Calculated properties

Br2Sr [Pnma] by a calculation of Ce³⁺'s light (PBEsol ΔSCF and a learned potential's force constants) => linewidth of each of the two Ce(III) emission sub-bands at 300 K 230 meV
Ca2ClF13P2 [P-1] by a calculation of Ce³⁺'s light (PBEsol ΔSCF and a learned potential's force constants) => linewidth of each of the two Ce(III) emission sub-bands at 300 K 151 meV
SrMgP2O7 [P21] by a calculation of Ce³⁺'s light (PBEsol ΔSCF and a learned potential's force constants) => linewidth of each of the two Ce(III) emission sub-bands at 300 K 227 meV